Computed values

According to HSE06 hybrid DFT, an orthorhombic SrO3(100) slab in Aea2, no. 41 (14.7 Å thick) has a calculated VBM–CBM gap of 4.35 eV.

At the HSE06 hybrid DFT level, a slab model of the (110) surface of MoV2Ti (≈9 Å thick, Ti → Ta substitution at the outermost Ti sites) shows a calculated VBM–CBM gap of 0.00 eV.

At the vdW-DF2 level, orthorhombic NiPtMoMn in Pmmm, no. 47 (remark: doubtful) shows a calculated VBM–CBM gap of 0.00 eV.

According to HSE06 hybrid DFT, the (001) surface of Y2GaTe in Cmcm (10.3 Å film) has a calculated VBM–CBM gap of 0.00 eV.

At the HSE12s level, a trigonal Zn2BeSe2Te(11-20) slab in P3m1, no. 156 (9.9 Å thick) shows a calculated VBM–CBM gap of 2.95 eV.

According to DFT (PBEsol), monoclinic SrTeF6 in C2/m, no. 12 has a calculated VBM–CBM gap of 4.39 eV.

At the HSE12 level, orthorhombic SiGeC2 in Pmn21, no. 31 shows a calculated VBM–CBM gap of 3.10 eV.

According to PBEsol+D3, rhombohedral GaAgTe2 in R3m, no. 160 has a calculated VBM–CBM gap of 0.00 eV. Measurements on GaAgTe2 (chalcopyrite, I-42d) find a band gap of 1.35 eV.

According to HISS, triclinic RaI4 in P-1, no. 2 has a calculated VBM–CBM gap of 2.63 eV.

According to HSE06 hybrid DFT, a rhombohedral Al3CuNi(11-20) slab in R3m, no. 160 (4.2 Å thick) has a calculated VBM–CBM gap of 0.00 eV.

According to r2SCAN meta-GGA, a tetragonal Ga5Ni4Ru(110) slab in P4/mmm, no. 123 (8.3 Å thick) has a calculated VBM–CBM gap of 0.00 eV.

At the HSE06 hybrid DFT level, a (001) film of Sc3Ga2N5 (about 8 Å thick ({110} on the underlying cubic axes)) shows a calculated VBM–CBM gap of 0.90 eV.

According to HSE12s+SOC, monoclinic Ge2Sb4STe7 in Pm, no. 6 (remark: doubtful: the gap is so narrow that the bands may be crossed or inverted) has a calculated VBM–CBM gap of 0.07 eV.

At the HSE06 hybrid DFT level, a tetragonal Cs2GeCl5Br(100) slab in I4mm, no. 107 (11.0 Å thick) shows a calculated VBM–CBM gap of 3.32 eV.

According to HSE06 hybrid DFT, a rhombohedral Sn2Pb3Se5(11-20) slab in R-3m, no. 166 (6.4 Å thick) has a calculated VBM–CBM gap of 0.23 eV.

At the HSE12s level, rhombohedral PtRu in R-3m, no. 166 shows a calculated VBM–CBM gap of 0.00 eV.

At the DFT (PBEsol) level, trigonal BiNa3 in P-3c1, no. 165 shows a calculated VBM–CBM gap of 0.00 eV. As measured, BiNa3 (monolayer (single triple layer), (001) oriented, P63/mmc) has a band gap of 0.44 eV (monolayer, film, 5 K, scanning tunnelling spectroscopy).

At the BEEF-vdW level, orthorhombic Ti3SiO in Cmcm, no. 63 shows a calculated VBM–CBM gap of 0.00 eV.

At the HSE06 hybrid DFT level, an orthorhombic CuPd3Fe(100) slab in Cmcm, no. 63 (7.8 Å thick) shows a calculated VBM–CBM gap of 0.00 eV.

According to HSE12s, tetragonal Rh2Ir3 in I4/mmm, no. 139 has a calculated VBM–CBM gap of 0.00 eV.

At the PBEsol+DMFT level, rhombohedral NiTeS2 in R-3m, no. 166 shows a calculated VBM–CBM gap of 0.00 eV.

According to DFT (PBEsol), the (110) surface of Ti2NiAu in P4mm (6.7 Å film) has a calculated VBM–CBM gap of 0.00 eV.

At the HSE06 hybrid DFT level, tetragonal BiSm2O2 in I4/mmm, no. 139 shows a calculated VBM–CBM gap of 0.00 eV.

According to TM, a tetragonal RuK2Cl4Br2(101) slab in I4/mmm, no. 139 (11.4 Å thick) has a calculated VBM–CBM gap of 0.00 eV.

At the DFT (PBEsol) level, Pd2Cd in P-1 shows a calculated VBM–CBM gap of 0.00 eV.

At the GW (G₀W₀@r²SCAN) level, Ga2Si2O7 in P21/c shows a calculated VBM–CBM gap of 6.69 eV.

According to r²SCAN-L, rhombohedral Au3Mg4As in R-3m, no. 166 has a calculated VBM–CBM gap of 0.00 eV.

At the N12-SX level, the (100) surface of MgZnTe2 in Pnma (11.2 Å film) shows a calculated VBM–CBM gap of 2.15 eV.

According to HISS, a monoclinic InZnCsP2(010) slab in C2/m, no. 12 (8.3 Å thick) has a calculated VBM–CBM gap of 1.52 eV.

At the r2SCAN meta-GGA level, TiRuFeGe in F-43m shows a calculated VBM–CBM gap of 0.40 eV.

At the HSEsol level, the (001) surface of CaCoF4 in I41/a (5.5 Å film) shows a calculated VBM–CBM gap of 5.09 eV.

At the HSE06 hybrid DFT level, the (110) surface of ScPd6Ga2 in C2/m (7.7 Å film) shows a calculated VBM–CBM gap of 0.00 eV.